With r2SCAN+U, we obtain for NiTa2O6 in P21/c a calculated minimum direct band gap of 2.76 eV.

With DFT-HSE06, we obtain for potassium chlorite in Cmcm a calculated minimum direct band gap of 4.73 eV.

With r2SCAN+D4, we obtain for sulfurous oxychloride in P21/c a calculated minimum direct band gap of 3.92 eV.

Calculations on CsAuTe in Pmma with DFT-HSE06 yield a calculated minimum direct band gap of 1.81 eV.

Calculations on LuAlSe3 in P21/m with DFT-HSE06 yield a calculated minimum direct band gap of 2.75 eV.

With DFT-HSE06, we obtain for KNaTl2S4 in P4/mcc a calculated minimum direct band gap of 2.29 eV.

With DFT-HSE06, we obtain for Ca3BN3 in P4/mmm a calculated minimum direct band gap of 1.43 eV, a theoretical density of 2.80 g cm⁻³ and an energy relative to competing phases of -41 meV per atom.

Calculations on RbCuF4 in I4/mcm with DFT-r2SCAN yield a calculated minimum direct band gap of 2.05 eV.

Calculations on NaHgSBr in Pmma with DFT-PBE yield a calculated minimum direct band gap of 2.50 eV.

With DFT-HSE06, we obtain for Li5ZnSnSb in R3m a calculated minimum direct band gap of 0.89 eV.

With DFT-HSE06, we obtain for KAgSe in P-6m2 a calculated minimum direct band gap of 1.09 eV.

With DFT-HSE06, we obtain for Li3La3Sb4 in I-43d a calculated minimum direct band gap of 0.61 eV.

Calculations on ZrPCl in Pmmn with DFT-HSE06 yield a calculated minimum direct band gap of 1.21 eV.

In experiments on V2O5 (Pmmn), the smallest direct gap is 2.3 eV (powder, diffuse reflectance). With DFT-HSE06, we obtain for divanadium pentoxide in Fdd2 a calculated minimum direct band gap of 4.17 eV.

Measurements on CaS (Fm-3m) find a smallest direct gap of 5.34 eV (NaCl type, single crystal, 2 K, direct gap at X point). With DFT-HSE06, we obtain for rock salt calcium monosulfide in Fm-3m a calculated minimum direct band gap of 4.30 eV.

Calculations on KMn4AsS3 in I4mm with DFT-HSE06 yield a calculated minimum direct band gap of 0.94 eV.

With DFT-HSE06, we obtain for TlAgCdTe2 in I-4m2 a calculated minimum direct band gap of 1.63 eV.

With DFT-r2SCAN, we obtain for rubidium metaborate in R-3c a calculated minimum direct band gap of 4.56 eV.

With PBE0, we obtain for Sr3Sm2Zr4F28 in Cm (remark: 4f levels left out) a calculated minimum direct band gap of 8.27 eV.

Calculations on CsTaI6 in R-3m with DFT-HSE06 yield a calculated minimum direct band gap of 1.61 eV.

In experiments on Ba2PI (R-3m), the density is 4.48 g/cm³ (anti-α-NaFeO2 type). With HSEsol, we obtain for Ba2PI in R-3m a calculated minimum direct band gap of 1.83 eV, a calculated E_gap with SO coupling of 1.79 eV, a theoretical density of 4.58 g cm⁻³ and an energy relative to competing phases of -82 meV per atom.

Calculations on RbCrCl3 in Cmcm with r2SCAN+U+rVV10 yield a calculated minimum direct band gap of 1.32 eV.

With r2SCAN+rVV10, we obtain for Bi2MnFeO6 in Cm a calculated minimum direct band gap of 0.54 eV.

With DFT-HSE06, we obtain for NiMnI2 in R3m a calculated minimum direct band gap of 1.29 eV.